- rhombohedral TiBiSc2O6 [R3]: GGA-PBEsol cell volume per atom 12.3 A^3/atom
- rutile germania [P4_2/mnm], +1.5% biaxial strain in the (001) plane: GGA-PBE length of lattice vector a 4.553 angstrom, c-axis length 2.883 angstrom, crystal density 5.812 g/cc, mean nearest-neighbour (NN) spacing 1.897 angstrom, minimum distance from Ge to its nearest neighbors 1.897 angstrom, distance from Ge to its farthest first-shell neighbor 1.987 angstrom; vs lab value: unstrained GeO2 (tetragonal, P42/mnm): a = 4.388, c = 2.859 Å (X-ray diffraction), density 6.239 g/cm³ (298 K)
- GeSe, sheet, +1% biaxial strain in its plane: HSE06@PBE calculated bandgap 1.34 eV
- rhombohedral GeSb2Te4 (GST124) [R-3m]: r²SCAN (remark: doubtful) density of states within about 0.2 eV of the Fermi energy 0.306 states/eV per atom
- cubic Rb2SnI6 (rubidium hexaiodostannate) [Fm-3m]: r²SCAN cell volume per atom 44.5 A^3/atom; vs lab value: volume 43.36 Å³/atom (diffraction)
- Pt2Mo-type VNi2 [Immm]: GGA-PBEsol density of states within about 0.2 eV of the Fermi energy 0.849 states/eV per atom, average Fermi velocity 3.526 10⁵ m/s, ħω_p (directional average) 5.383 eV, direction-averaged ρλ 6.649 10⁻¹⁶ Ω m²
- orthorhombic TaCoAl [Cmmm]: r²SCAN density of states within about 0.2 eV of the Fermi energy 0.728 states/eV per atom
- trigonal Cs4WSO6 [P3]: LDA (remark: doubtful) conduction-band effective mass 5.52 m₀
- zincblende gallium(III) phosphide [F-43m], +4.5% shear strain between [110] and [001]: GGA-PBEsol (remark: without LO-TO splitting) highest Γ-point phonon frequency 364 cm-1; vs lab value: unstrained GaP (F-43m): highest zone-centre phonon 366 cm⁻¹ (300 K, infrared reflectivity)
- tetragonal TaTe4 (tantalum tetratelluride) [P4/mcc]: GGA-PBEsol Voigt–Reuss–Hill shear modulus 20.74 GPa, E_Hill 52.84 GPa, c11 85.27 GPa, c12 21.00 GPa, c13 11.10 GPa, c33 93.10 GPa
- hexagonal Al3CuS3Te2 [P-62m]: GGA-PBEsol density of states within about 0.2 eV of the Fermi energy 0.250 states/eV per atom
- hexagonal ZrSiC2 [P6_3mc]: r²SCAN+D3(BJ) (remark: doubtful) total (electronic + ionic) dielectric constant 17.7
- monoclinic ordered Hf0.25Ti0.75O2 [C2/m], +3.6% shear strain between [001] and [010]: GGA-PBE hole conductivity effective mass (directional harmonic mean) 2.976 m₀, E_strain 5.043 meV per atom, shear stress 4.011 GPa
- monoclinic Cu2Ag5In3 [Pm], at 3 GPa: WC density of states within about 0.2 eV of the Fermi energy 0.301 states/eV per atom
- 2H-copper indium oxide [P6_3/mmc]: GGA-PBE (remark: without LO-TO splitting) highest Γ-point phonon frequency 678 cm-1; vs lab value: CuInO2 (3-layer polytype, R-3m): highest zone-centre phonon 678 cm⁻¹ (powder, Raman)
- YScGaN3 [Imm2]: revPBE conduction-band effective mass 0.37 m₀
- Ag2CdIn2S5 [P3m1]: PBE+D3(BJ) (remark: doubtful) density of states within about 0.4 eV of the Fermi energy 0.382 states/eV per atom
- orthorhombic Fe2GaO4 [Imma], +2.4% biaxial strain in the (001) plane: GGA-PBE cell volume per atom 10.9 A^3/atom
- monoclinic ordered Sn0.5Ge1.5SiN4 [Pm], +1.6% uniaxial strain along [100]: PBE+D3(BJ) calculated smallest valence-to-conduction band gap at the same k-point 2.278 eV
- 2H-tungsten diselenide: PET-OMat-S+D3(BJ) (machine-learned potential) cell volume per atom 20.0 A^3/atom; vs lab value: volume 20.15 Å³/atom (diffraction)
- cubic ordered Sr0.5Ca0.5NbO3 [Fm-3m]: GGA-PBEsol heat of formation -2.92 eV per atom
- monoclinic LiGaSiO4 [C2/m]: LDA (remark: doubtful) hole conductivity effective mass (directional harmonic mean) 1.696 m₀
- hexagonal RuNbS4 [P-6m2]: GGA-PBE density of states within about 0.2 eV of the Fermi energy 0.776 states/eV per atom
- tetragonal ScYN2 [P4/mmm]: PET-OMat-S (machine-learned potential) K0 170 GPa
- cubic Ta6AgAl [Pm-3], +0.75% biaxial strain in the (001) plane: LDA cell volume per atom 16.9 A^3/atom
- cubic K3Bi [Fm-3m]: GGA-PBEsol (remark: without LO-TO splitting) highest Γ-point phonon frequency 112 cm-1
- trigonal InGaAlP3 [P3m1]: GGA-PBE crystal density 3.722 g/cc, mean nearest-neighbour (NN) spacing 2.414 angstrom, length of lattice vector a 3.986 angstrom, c-axis length 19.74 angstrom, mean P-site bond distance (CN = 4) 2.452 angstrom
- tetragonal ordered W0.5Mo0.5Co3 [P4/mmm]: GGA-PBEsol net magnetic moment μ 0.16 Bohr magnetons per atom
- orthorhombic ordered In0.5Ga0.5As0.5Sb0.5 [Pmm2], -1.2% biaxial strain in the (001) plane: GGA-PBE E_strain 2.081 meV per atom, mean in-plane normal stress in the tension-positive convention -0.898 GPa
- w-indium(III) nitride: PBE+SOC K0 110 GPa; vs lab value: bulk modulus 125.5 GPa (powder, x-ray diffraction in a diamond-anvil cell)
- cubic Mg2SiO4 (magnesium orthosilicate) [Fd-3m]: rigid-ion Morse (force field) (remark: without LO-TO splitting) highest Γ-point phonon frequency 881 cm-1; vs lab value: highest zone-centre phonon 837 cm⁻¹ (spinel, powder, micro-Raman)
- hexagonal CoMnP [P-62m], +0.75% uniaxial strain along [1-100]: MACE-MPA-0 (machine-learned potential) cell volume per atom 11.3 A^3/atom; vs lab value: unstrained CoMnP (Pnma): volume 11.68 Å³/atom (diffraction)